Calculated properties

Compound & Space group & System & Theory & Remark & Volume per atom [Å³ per atom] & experiment \\
\hline
TaCoAl & Imma & - & HSE & - & 13.6 & - \\
KHS & R3m & - & r2SCAN+SOC & - & 23.1 & - \\
rhombohedral Ga$_2$N$_5$Sc$_3$ & R3m, rhombohedral & - & rMS-RPBEl & - & 13.6 & - \\
cubic AgMo$_6$Pt & Pm$\bar{3}$, cubic & - & DFT-LDA & - & 15.0 & - \\
hexagonal BP & P6$_3$/mmc, hexagonal & - & GFN1-xTB (tight binding) & - & 17.0 & BP (F-43m): volume 11.68 Å³/atom (diffraction) \\
rhombohedral AlRu & R$\bar{3}$m, rhombohedral & - & AM05 & - & 13.2 & AlRu (Pm-3m): volume 13.39 Å³/atom (diffraction) \\
tetragonal Co$_3$Ti$_4$W & P4/mmm, tetragonal & - & vdW-DF3-opt2 & - & 13.5 & - \\
orthorhombic FH$_2$K$_3$ & Immm, orthorhombic & - & SevenNet-l3i5 (machine-learned potential) & - & 21.7 & - \\
RhPb2 & Fm-3m & - & LAK & - & 26.2 & RhPb2 (I4/mcm): volume 21.64 Å³/atom (diffraction) \\
AgZnInSe3 & P1 & - & PET-OMAD-S (machine-learned potential) & - & 25.6 & - \\
LaAuZn2Ge & Imm2 & - & r²SCAN & - & 19.9 & - \\
cubic HHfN & F$\bar{4}$3m, cubic & - & r²SCAN & - & 10.1 & - \\
monoclinic LaO$_9$Sc$_5$ & Cm, monoclinic & -1.6% [010] uniaxial strain & GGA-PBEsol & - & 11.7 & - \\
bcc In & - & - & r²SCAN & - & 26.5 & In (I4/mmm): volume 26.02 Å³/atom (diffraction) \\
Zr2TaSiC4 & P3m1 & +3% biaxial strain in the (11-20) plane & MACE-MPA-0 (machine-learned potential) & - & 14.9 & - \\
rhombohedral Cl$_2$CsK & R$\bar{3}$m, rhombohedral & - & MACE-MPA-0 (machine-learned potential) & doubtful: it relaxed to a cell whose proportions differ from the given one's by over 8% & 59.1 & - \\
cubic AuCaLaPd & F$\bar{4}$3m, cubic & - & DFT-LDA & - & 22.5 & - \\
orthorhombic GeIrMo & Imma, orthorhombic & - & MACE-MPA-0 (machine-learned potential) & - & 14.8 & - \\
orthorhombic GaMgRu & Pmmm, orthorhombic & biaxially strained by +1.6% in the (100) plane & GGA-PBEsol & - & 18.3 & - \\
tetragonal Au$_4$Cu & I4/mmm, tetragonal & - & HSE12 & - & 16.5 & - \\
tetragonal Ge$_3$RhSr & I4mm, tetragonal & P = 10 GPa & AM05 & - & 18.1 & - \\
tetragonal As$_2$GeSn & I$\bar{4}$2d, tetragonal & - & r²SCAN & doubtful: it relaxed to a cell whose proportions differ from the given one's by over 8% & 25.6 & - \\
cubic CrMnNb$_2$ & Fm$\bar{3}$m, cubic & - & HSE & - & 14.3 & - \\
β-W-type InNb$_3$ & - & P = 6 GPa & MACE-MPA-0 (machine-learned potential) & - & 18.0 & InNb3 (Pm-3n) at ambient pressure: volume 18.64 Å³/atom (diffraction) \\
cubic IrNbTa$_2$ & Fm$\bar{3}$m, cubic & - & TPSS & - & 16.7 & - \\
V2IrC & R3m & - & r2SCAN-L & - & 11.5 & - \\
rhombohedral AuGaZn$_2$ & R3m, rhombohedral & - & r2SCAN+SOC & - & 17.3 & - \\
tetragonal C$_2$CuK & P4/mmm, tetragonal & - & r2SCAN+SOC & - & 22.3 & C2CuK (P42/mmc): volume 22.92 Å³/atom (diffraction) \\
monoclinic AlGaN$_2$ & Cm, monoclinic & - & PET-OMAD-S (machine-learned potential) & - & 10.9 & - \\
orthorhombic Na$_3$PS$_4$ & Pmn2$_1$, orthorhombic & - & HSE & - & 26.1 & Na3PS4 (P-421c): volume 21.44 Å³/atom (300 K, diffraction) \\
rhombohedral Mo$_3$NbS$_8$ & R3m, rhombohedral & - & HSE06+D3(BJ) & - & 16.6 & - \\
orthorhombic In$_2$O$_8$PW & Cmmm, orthorhombic & - & GGA-PBEsol & - & 11.0 & - \\